First-principles data

formula, space group, system, functional, remark, result, experiment
PbGeTeS, R3m, -, PBE, -, net magnetic moment μ 0.00 μ_B/atom, -
Cs₂AgFeCl₆ double perovskite, -, -, r2SCAN+rVV10, -, magnetic polarization J 0.00 T, -
Cs3K2V3F11, C2/m, -, r2SCAN+U, -, theoretical density 4.00 g/cc, -
Ce₂Rh₃Si₅, Ibam, -, r2SCAN, -, volume per atom 16.9 Å³ per atom, -
LiPd2F5, I41/amd, -, r2SCAN, -, theoretical density 4.36 g/cc; energy above the convex hull of competing phases 97 meV per atom; E_coh 3.53 eV atom⁻¹, -
BaOs₂P₂, I4/mmm, -, r2SCAN, -, theoretical electronic band gap 0.00 eV, -
Eu₃Pd₄As₄, Pmmm, -, r2SCAN, -, volume per atom 20.8 Å³ per atom, -
Ba₃N₂, R3̄c, -, r2SCAN+rVV10, -, theoretical density 5.63 g/cc; E_coh 3.82 eV atom⁻¹, Ba3N2 (phase not stated): density = 4.78 g/cm³ (298 K)
LaBSe3, Pna21, -, PBE, -, E_form -1.06 eV atom⁻¹, -
RuTcBr₆, P3̄1m, -, r2SCAN+rVV10, -, net magnetic moment μ 0.00 μ_B/atom, -
AgAu₂In₂, P3̄m1, -, r2SCAN, -, elastic shear modulus 21 GPa; Young's modulus of elasticity 57 GPa, -
CdPtF₆, R3̄, -, r2SCAN+rVV10, -, volume per atom 13.3 Å³ per atom, volume = 13.82 Å³/atom (diffraction)
Li₂(BF₄)F, P4̄2m, -, PBE, -, E_form -2.94 eV atom⁻¹, -
FeF₂, C2/m, -, r2SCAN+U, -, net magnetic moment μ 0.44 μ_B/atom, "FeF2 (amorphous): saturation moment per atom = 1.3 μB (film, approximate; saturated at high field, below 21 K, magnetization)"
SrY₂Al₂O₇, I4/mmm, -, r2SCANh, -, E_form -3.58 eV atom⁻¹, -
Fe₂CrSe₄, P1̄, -, r2SCAN, -, maximum local moment m_max 3.42 Bohr magnetons; magnetic polarization J 0.00 T; energy change from FM to the most stable non-FM ordering -67 meV per magnetic atom, -
LaCo2, R3m, "double counting: fixed, kelvin: 600", PBEsol+DMFT at 600 K with a fixed double counting, -, "smaller of the magnetic-ion shares of the valence and conduction band edge states in DMFT, taken as 0 when no gap exists or a wide band sets it 0.0 %", -
CsAg₂I₃, Cmcm, -, r2SCAN+rVV10, -, B_0 14 GPa, -
LiOH·H₂O, Pmn2₁, -, optB86b-vdW, -, theoretical density 1.59 g/cc; energy above the convex hull of competing phases 43 meV per atom, "LiOH(H2O) (monoclinic, C2/m): density = 1.51 g/cm³ (298 K)"
HfW₃O₈, P3m1, -, r2SCAN, -, volume per atom 11.5 Å³ per atom, -
Ho₂NiPt₆, R3̄m, -, r2SCAN, 4f moments left out, net magnetic moment μ 0.00 μ_B/atom, -
ZnMnO₃, Pnma, -, PBE, -, net magnetic moment μ 0.00 μ_B/atom, -
double perovskite Sr₂CrOsO₆, R3̄, -, r2SCAN, -, negative of the reaction energy for CO₂ uptake 1.33 eV per molecule; first-step CO₂ uptake by mass 11.4 %, -
NiCoSe₂, P4̄m2, -, r2SCAN, -, maximum local moment m_max 1.95 Bohr magnetons; magnetic polarization J 0.00 T; magnitude of the spin polarisation P at the Fermi energy 0.0 %; energy change from FM to the most stable non-FM ordering -58.8 meV per magnetic atom, -
FeGeO₃(OH), P2₁, -, r2SCAN+U, -, E_form -1.60 eV atom⁻¹, -
Cu2PtBr6, P-31m, -, HSE06, -, theoretical direct gap E_g^dir 1.03 eV, -
FeOsO₄, P2/c, -, r2SCAN+U, -, maximum spin polarization of the current over all directions 0.0 %; largest altermagnetic splitting between spin-up and spin-down bands 0.00 eV; average AM spin splitting 0.000 eV, -
Sr₂Fe₃O₃S₂, Pbam, -, r2SCAN, -, maximum spin polarization of the current over all directions 0.0 %; largest altermagnetic splitting between spin-up and spin-down bands 0.00 eV; average AM spin splitting 0.000 eV; E(lowest non-altermagnetic order) − E(lowest altermagnetic order) -49.5 meV per magnetic atom, -
ordered K₁.₅Na₀.₅WTcO₆, I4̄2d, -, r2SCAN+rVV10, -, lightest principal electron mass 1.74 m0; electron effective mass in the heaviest direction 8.93 m0; electron DOS mass 9.74 m0; vertical energy gap from the conduction band edge to the next band up 0.51 eV; closest approach in energy of the next band to the lowest conduction band in the vicinity of the CBM 0.00 eV; energy separation between the CBM and the opposite-spin conduction band edge 0.00 eV, -
BaB₂O₃F₂, Pnc2, -, r2SCAN, -, net magnetic moment μ 0.00 μ_B/atom, -
TlLu₂S₂I₃, Imm2, -, PBE, -, theoretical density 5.06 g/cc; energy above the convex hull of competing phases 43 meV per atom; E_coh 4.00 eV atom⁻¹, -
BeP₂O₆, P6₂22, -, r2SCAN+rVV10, -, E_form -2.47 eV atom⁻¹, -